hybrid DFT (HSE06) gives LiLa2O3H in Immm a computed smallest valence-to-conduction band gap at the same k-point of 3.974 eV.

HSE06+D3 gives MgPbBr4 in P2/m, No. 10 a computed smallest valence-to-conduction band gap at the same k-point of 4.484 eV and a direction-averaged hole mass m_h (harmonic mean) of 0.869 m0.

HSEsol predicts that the (001) facet of celestite (strontium sulphate) (3.4 Å thick film) has a computed smallest valence-to-conduction band gap at the same k-point of 6.113 eV.

hybrid DFT (HSE06) gives Ba3In2O4S2 in I4/mmm, No. 139 a computed smallest valence-to-conduction band gap at the same k-point of 1.403 eV.

Measurements on MgO (Fm-3m) find a band gap of 7.8 eV. DFT-PBEsol predicts that magnesium monoxide in P63mc, No. 186 has a computed smallest valence-to-conduction band gap at the same k-point of 3.458 eV.

HISS gives LaO3 in Cmcm, No. 63 (remark: doubtful) a computed smallest valence-to-conduction band gap at the same k-point of 0.647 eV.

HSEsol gives a two-dimensional structure of HfSnPtSe6 in Cm, No. 8 (1-layer) a computed smallest valence-to-conduction band gap at the same k-point of 1.833 eV.

hybrid DFT (HSE06) gives thallium hexafluorogermanate(110) surface in Fm-3m, No. 225 (9.0 Å thick film) a computed smallest valence-to-conduction band gap at the same k-point of 5.965 eV.

HISS+SOC predicts that the (100) surface of Cs2AgAuCl6 in I4/mmm (3.6 Å film) has a computed smallest valence-to-conduction band gap at the same k-point of 3.211 eV.

HSEsol predicts that a two-dimensional structure of Sn2Ge2S3Se5 in Pm, No. 6 (1-layer) has a computed smallest valence-to-conduction band gap at the same k-point of 1.163 eV.

DFT (LDA) gives Bi2Ge2O7(110) surface in C2/m, No. 12 (17.0 Å thick film) a computed smallest valence-to-conduction band gap at the same k-point of 2.212 eV.

hybrid DFT (HSE06) predicts that the (11-20) surface of KZnP in P-6m2 (6.0 Å film) has a computed smallest valence-to-conduction band gap at the same k-point of 1.625 eV.

hybrid DFT (HSE06) predicts that FrLiMgTe2(100) surface in I-4m2, No. 119 (11.5 Å thick film) (remark: doubtful: the cells may differ in a second way, such as a distortion that only some of them made, so their differences needn't come from the stated change) has a computed smallest valence-to-conduction band gap at the same k-point of 2.302 eV.

DFT (r2SCAN) gives the (11-20) surface of TiSi2C3 in P3m1 (6.3 Å film) a computed smallest valence-to-conduction band gap at the same k-point of 1.139 eV.

Measurements on bulk PbSnO3 (Fd-3m) find a band gap of 2.8 eV (powder, UV-vis diffuse reflectance). hybrid DFT (HSE06) predicts that the (100) surface of PbSnO3 in C2/m (18.8 Å film) has a computed smallest valence-to-conduction band gap at the same k-point of 3.164 eV.

hybrid DFT (HSE06) gives Ti2GeO6(110) surface in C2/c, No. 15 (7.7 Å thick film) a computed smallest valence-to-conduction band gap at the same k-point of 5.427 eV.

HLE17 gives LaCoC2(010) surface in Cc, No. 9 (13.5 Å thick film) a computed smallest valence-to-conduction band gap at the same k-point of 0.428 eV.

As measured, bulk Lu2O3 (Ia-3) has a band gap of 5.5 eV. DFT-PBEsol gives monoclinic lutetium sesquioxide(100) surface (17.9 Å thick film) a computed smallest valence-to-conduction band gap at the same k-point of 3.418 eV.

hybrid DFT (HSE06) gives the (100) surface of Hg2Zn3S4Se in I-4m2 (5.9 Å film) a computed smallest valence-to-conduction band gap at the same k-point of 2.264 eV.

HSE03 gives the (001) surface of Ca2AsH in P4/nmm (8.1 Å film) a computed smallest valence-to-conduction band gap at the same k-point of 1.927 eV.

DFT (r2SCAN) gives SbGaS2Te(010) surface in Cc, No. 9 (13.9 Å thick film) a computed smallest valence-to-conduction band gap at the same k-point of 1.233 eV.

hybrid DFT (HSE06) predicts that YBiO4 in C2/c, No. 15 has a computed smallest valence-to-conduction band gap at the same k-point of 2.562 eV.

In experiments on Ga2Se3 (α, sphalerite, F-43m), the smallest direct gap is 2.1 eV. HISS gives gallium sesquiselenide in C2/m, No. 12 a computed smallest valence-to-conduction band gap at the same k-point of 2.354 eV and a direction-averaged hole mass m_h (harmonic mean) of 0.543 m0.

HISS gives Pb3SnSe2Te2(010) surface in Cm, No. 8 (8.8 Å thick film) a computed smallest valence-to-conduction band gap at the same k-point of 1.570 eV.